Computed values

| compound | space group | case | functional | remark | ω_max(Γ) [cm-1] | experiment |
|---|---|---|---|---|---|---|
| CsLiCrO₄ | F4̄3m | -1.5% equibiaxial strain in (111) | GGA-PBE | without LO-TO splitting | 927 | - |
| zinc-blende InN | - | +2% equibiaxial strain in (111) | PET-MAD-S 1.6 (machine-learned potential) | without LO-TO splitting | 447 | InN (F-43m): highest zone-centre phonon 457 cm⁻¹ (film, Raman scattering) |
| LaCo₂GeSi | I4mm | - | GGA-PBE | without LO-TO splitting | 368 | - |
| Ca2TiNbO6 | P4/mmm | - | GGA-PBEsol | without LO-TO splitting | 721 | - |
| AgIn₂ | Fm3̄m | - | AM05 | without LO-TO splitting | 138 | - |
| LaY | P-6m2 | at 8 GPa | PET-MAD-S 1.6 (machine-learned potential) | without LO-TO splitting | 132 | - |
| K₂NaBiF₆ | P4/mmm | - | PET-MAD-S 1.6 (machine-learned potential) | without LO-TO splitting | 448 | - |
| AgGaSeTe | P4/mmm | - | MACE-MPA-0 (machine-learned potential) | without LO-TO splitting | 131 | - |
| wurtzite BeO | - | +0.8% equibiaxial strain in (101̄0) | revPBE+D3(BJ) | doubtful; without LO-TO splitting | 1036 | unstrained BeO (bromellite, P63mc): highest zone-centre phonon 1097 cm⁻¹ (Raman) |
| rock-salt LiBr | Fm-3m | - | GGA-PBEsol | without LO-TO splitting | 180 | LiBr (Fm-3m): highest zone-centre phonon 170 cm⁻¹ (film, far-infrared transmission) |
| InGaAlSb3 | Imm2 | -1% biaxial strain in the (100) plane | GGA-PBEsol | without LO-TO splitting | 318 | - |
| CaAl₂Si₂ | P3̄m1 | +2% equibiaxial strain in (0001) | GGA-PBE | without LO-TO splitting | 351 | - |
| perovskite BaSnO₃ | - | -2.4% equibiaxial strain in (110) | GGA-PBE | without LO-TO splitting | 664 | BaSnO3 (cubic perovskite, Pm-3m): highest zone-centre phonon 723 cm⁻¹ (single crystal, LO3 mode, flux-grown, far-IR spectroscopy) |
| 4H-SiC | - | -1.2% equibiaxial strain in (0001) | PET-OMAD-S+D3(BJ) (machine-learned potential) | without LO-TO splitting | 931 | unstrained SiC (3-layer polytype, F-43m): highest zone-centre phonon 795 cm⁻¹ (Raman) |
| WMoS2Se2 | Cm | +1.2% shear strain between [010] and [001] | PBE+D3(BJ) | without LO-TO splitting | 429 | - |
| chalcopyrite CdSiAs₂ | I4̄2d | - | PET-OMat-S (machine-learned potential) | without LO-TO splitting | 369 | - |
| TlGaSeTe | P6̄m2 | - | PET-MAD-S 1.6+D3(BJ) (machine-learned potential) | without LO-TO splitting | 288 | - |
| alpha-Sn | - | - | GGA-PBE | without LO-TO splitting | 174 | Sn (diamond cubic (alpha-Sn), Fd-3m): highest zone-centre phonon 198 cm⁻¹ (film, 300 K, Raman spectroscopy) |
| FePtP | P-62m | - | SevenNet-l3i5 (machine-learned potential) | without LO-TO splitting | 394 | - |
| LiNbMoO₆ | R3 | - | PET-OMat-S (machine-learned potential) | without LO-TO splitting | 906 | - |
| CdBe₃SSe₃ | R3m | - | GGA-PBEsol | without LO-TO splitting | 536 | - |
| TiRu | Pm3̄m | lattice fixed to that of TiCo | BLYP | without LO-TO splitting | 251 | - |
| B2 MgAg | - | - | vdW-DF-C09 | without LO-TO splitting | 232 | - |
| wurtzite Si₀.₅Ge₀.₅ | P6₃mc | -1.6% equibiaxial strain in (0001) | GGA-PBEsol | without LO-TO splitting | 417 | Si0.5Ge0.5 (diamond-type random alloy, Fd-3m): highest zone-centre phonon 490 cm⁻¹ (film, 300 K, Raman scattering) |
| Pb₂CuMgO₄ | P4/mmm | - | MACE-MPA-0 (machine-learned potential) | without LO-TO splitting | 758 | - |
| SnGe4S2Se3 | R3m | - | PET-OMat-S (machine-learned potential) | without LO-TO splitting | 261 | - |
| MoWS4 | P-6m2 | -1% biaxial strain in the (0001) plane | optB88-vdW | without LO-TO splitting | 456 | - |
| NbTi₂W₃N₆ | P3m1 | - | PET-OMAD-S (machine-learned potential) | without LO-TO splitting | 595 | - |
| YSi₂TaO₈ | I4̄m2 | - | SevenNet-l3i5 (machine-learned potential) | without LO-TO splitting | 1036 | - |
| BaSr₂Ti₃O₉ | P3̄m1 | +1.5% equibiaxial strain in (0001) | GGA-PBEsol | without LO-TO splitting | 767 | - |
| NiAgCu₂ | P4mm | - | SevenNet-0 (machine-learned potential) | without LO-TO splitting | 243 | - |
| 2H-Ag | - | -3.6% equibiaxial strain in (0001) | GFN1-xTB (tight binding) | without LO-TO splitting | 146 | - |